Simulation summary

* Sn2Ta2O7 (Fd-3m): r2SCAN+rVV10 E_f -2.42 eV per atom
* Ni3Cr4O9 (C2/c): DFT-r2SCAN magnetization M 0.00 μ_B/atom
* lutetium iron garnet (Lu3Fe5O12), (110) face: r2SCAN+U specific surface energy 1.95 J/m2
* Nb4CN2 (I4/mmm): DFT-PBEsol E_f -0.98 eV per atom
* Al5Mo7N14 (C2221), (110) surface: DFT-r2SCAN work function 4.05 eV
* CaYAlGeO6 (P21): DFT-r2SCAN average volume per atom 10.3 Å^3/atom
* tricopper arsenide (Cu3As) (P63/mmc): r2SCAN+rVV10 E_f 0.04 eV per atom [experimental value: Cu3As (phase not stated): formation enthalpy -2.8 kcal/mol, or -0.0304 eV/atom (298 K)]
* MoIn26SnP26 (F-43m): r2SCAN+rVV10 calculated density 4.77 g cm⁻³, formation energy with respect to competing phases 130 meV/atom, cohesive energy Ec 3.38 eV per atom
* TbGeSe3 (P21/c): r2SCAN+D4 E_f -1.21 eV per atom
* NaAlSe2 (Pna21): DFT-HSE06 calculated direct band gap 3.82 eV, calculated band gap with SOC 3.70 eV
* Al7RhO12(110) surface (P-1): DFT-r2SCAN specific surface energy 0.88 J/m2
* Sr7MgPt8F48 (R-3): r2SCAN0 magnetization M 0.00 μ_B/atom
* thallium(I) phosphate (Tl3PO4) (P63), interstitial H (H_{i}): the study of a defect in DD-RSH-CAM (with r2SCAN+rVV10's lattice and size correction) depth of the hydrogen interstitial donor level below the conduction band edge, from DD-RSH-CAM 0.64 eV, DD-RSH-CAM acceptor ionisation energy of the defect, measured from the valence band edge 3.21 eV, DD-RSH-CAM depth of the defect's deepest level from the nearer band edge 0.64 eV, H⁺ interstitial formation energy for EF at the top of the valence band (DD-RSH-CAM, chemical potential set by H2 gas) -1.44 eV
* Ni6Sn5 (C2/c): DFT-r2SCAN average volume per atom 16.0 Å^3/atom
* NaSc2Te4 (R-3m): r2SCAN+rVV10 magnetization M 0.00 μ_B/atom
* Pt3Ag2Au4 (Cm): DFT-r2SCAN G 38 GPa, elastic modulus 106 GPa
* Sr11Ta3O18(100) surface (C2/c): DFT-r2SCAN r2SCAN E_ads(CH4, molecular) -0.20 eV
* Sc2TaN3 (P63/mmc): DFT-r2SCAN G 197 GPa, elastic modulus 473 GPa
* MgAl2SnN4 (I-4): r2SCANh calculated direct band gap 3.39 eV, calculated density 4.41 g cm⁻³, formation energy with respect to competing phases 40 meV/atom
* TaNbS3 (Cm): DFT-r2SCAN average volume per atom 18.5 Å^3/atom
* Bi12GeO20 (I23): DFT-r2SCAN calculated density 9.10 g cm⁻³, formation energy with respect to competing phases -19 meV/atom, cohesive energy Ec 4.03 eV per atom [experimental value: density 9230 kg/m³ (cubic, single crystal)]
* InOF (Pbcm): r2SCAN+rVV10 magnetization M 0.00 μ_B/atom
* Mg3WN4 (Cm): DFT-HSE06 magnetization M 0.00 μ_B/atom
* calcium ferrite-type CaAl2O4 (Pnma): r2SCAN+rVV10 average volume per atom 9.3 Å^3/atom [experimental value: CaAl2O4 (P21/c): volume 12.76 Å³/atom (diffraction)]
* Pb2ZrTcO6 (P21/c): DFT-r2SCAN highest magnetic moment on any atom 1.66 μ_B, magnetisation μ0M 0.00 T, energy gain of the FM state over the most stable alternative spin configuration -50 meV per magnetic atom
* lithium orthotantalate (Li3TaO4) (I-43m): DFT-r2SCAN average volume per atom 9.3 Å^3/atom [experimental value: Li3TaO4 (C2/c): volume 9.43 Å³/atom (293 K, diffraction)]
* Cd3Ga2Te2O12(001) surface (I41/acd): DFT-r2SCAN specific surface energy 1.06 J/m2
* kesterite Ag2ZnSnTe4, neutral Te vacancy (V_{Te}): HSE06+D3 ΔM_tot per vacancy 0.00 μ_B
* CdBeO2(100) surface (Pna21): DFT-r2SCAN specific surface energy 0.92 J/m2
* Zn7HfTaO4N5 (Cc): DFT-HSE06 average volume per atom 12.7 Å^3/atom
* Ba4Ir6O19 (I23): r2SCAN+rVV10 highest magnetic moment on any atom 0.34 μ_B, magnetisation μ0M 0.00 T, energy gain of the FM state over the most stable alternative spin configuration -6 meV per magnetic atom
* LiAlSn2F12 (R-3): DFT-r2SCAN bulk elastic modulus 31 GPa